Calculated properties

[HSE03+SOC] CuSr2LiO4 (space group P4/mmm, #123), on the lattice of LiSr2AgO4 (remark: without LO-TO splitting): maximum zone-center phonon frequency (no LO-TO splitting) = 560 cm⁻¹
[HSE06] NaLiZrF6 (space group P312) (remark: without LO-TO splitting): maximum zone-center phonon frequency (no LO-TO splitting) = 581 cm⁻¹
[r²SCAN] FeGe2 (space group I4/mcm), at 3 GPa (remark: without LO-TO splitting): maximum zone-center phonon frequency (no LO-TO splitting) = 329 cm⁻¹
[SevenNet-0 (machine-learned potential)] NiCdC2O6 (space group R-3, #148), +2% biaxial strain in the (0001) plane, other dimensions held (remark: without LO-TO splitting): maximum zone-center phonon frequency (no LO-TO splitting) = 1327 cm⁻¹
[GGA-PBEsol] antiperovskite Sr3SnO (space group Pm-3m) (remark: without LO-TO splitting): maximum zone-center phonon frequency (no LO-TO splitting) = 247 cm⁻¹
[r2SCAN+D3(BJ)] CdI2-type NiO2 (remark: without LO-TO splitting): maximum zone-center phonon frequency (no LO-TO splitting) = 683 cm⁻¹
[r²SCAN] Cd3Sr2O5 (space group Immm, #71), on the lattice of Sr2Zn3O5 (remark: without LO-TO splitting): maximum zone-center phonon frequency (no LO-TO splitting) = 806 cm⁻¹
[r²SCAN] Hg2Zn4S5Se (space group R3m), +2% biaxial strain in the (0001) plane, other dimensions held (remark: without LO-TO splitting): maximum zone-center phonon frequency (no LO-TO splitting) = 323 cm⁻¹
[GGA-PBEsol] Ge2Sn3 (space group Imma, #74) (remark: without LO-TO splitting): maximum zone-center phonon frequency (no LO-TO splitting) = 226 cm⁻¹
[GGA-PBEsol] A15 V3Pb (space group Pm-3n) (remark: without LO-TO splitting): maximum zone-center phonon frequency (no LO-TO splitting) = 241 cm⁻¹
[r²SCAN] AlScN2 (space group I41/amd, #141) (remark: without LO-TO splitting): maximum zone-center phonon frequency (no LO-TO splitting) = 654 cm⁻¹
[HSEsol] CdMgSTe (space group P3m1, #156), +1% uniaxial strain along [0001], other dimensions held (remark: without LO-TO splitting): maximum zone-center phonon frequency (no LO-TO splitting) = 346 cm⁻¹
[GFN1-xTB (tight binding)] Si3CGe2 (space group I-4m2, #119) (remark: without LO-TO splitting): maximum zone-center phonon frequency (no LO-TO splitting) = 458 cm⁻¹
[MACE-MPA-0 (machine-learned potential)] HfTa4 (space group C2/m) (remark: without LO-TO splitting): maximum zone-center phonon frequency (no LO-TO splitting) = 122 cm⁻¹
[r²SCAN] rhombohedral KNbO3 (space group R3m), +2% biaxial strain in the (11-20) plane, other dimensions held (remark: without LO-TO splitting): maximum zone-center phonon frequency (no LO-TO splitting) = 615 cm⁻¹; vs lab value: unstrained KNbO3 (R3m): highest zone-centre phonon 600 cm⁻¹ (A1(TO) frequency)
[BLYP] MgNa2I4 (space group I4/mmm, #139) (remark: without LO-TO splitting): maximum zone-center phonon frequency (no LO-TO splitting) = 198 cm⁻¹
[r²SCAN] Cu2SrO2 (space group I41/amd, #141), -2% uniaxial strain along [001] (remark: without LO-TO splitting): maximum zone-center phonon frequency (no LO-TO splitting) = 625 cm⁻¹
[rVV10] BiBr3 (space group C2/m, #12), -0.5% biaxial strain in the (001) plane (remark: without LO-TO splitting): maximum zone-center phonon frequency (no LO-TO splitting) = 159 cm⁻¹
[r²SCAN] Hg3Zn3Se4Te2 (space group Cm), at 1 GPa (remark: without LO-TO splitting): maximum zone-center phonon frequency (no LO-TO splitting) = 211 cm⁻¹
[MACE-MPA-0 (machine-learned potential)] ZnSnS2 (space group R-3m, #166) (remark: without LO-TO splitting): maximum zone-center phonon frequency (no LO-TO splitting) = 242 cm⁻¹
[SevenNet-l3i5 (machine-learned potential)] Mg2CdSTe2 (space group C222, #21) (remark: without LO-TO splitting): maximum zone-center phonon frequency (no LO-TO splitting) = 284 cm⁻¹
[GGA-PBEsol] SnIrZrLi (space group F-43m, #216) (remark: without LO-TO splitting): maximum zone-center phonon frequency (no LO-TO splitting) = 391 cm⁻¹
[optPBE-vdW] CsCaSCl (space group R3m, #160), on the lattice of CaTlSCl (remark: without LO-TO splitting): maximum zone-center phonon frequency (no LO-TO splitting) = 276 cm⁻¹
[r²SCAN] Cd5S2Se3 (space group R3m, #160), +1% biaxial strain in the (0001) plane, other dimensions held (remark: without LO-TO splitting): maximum zone-center phonon frequency (no LO-TO splitting) = 282 cm⁻¹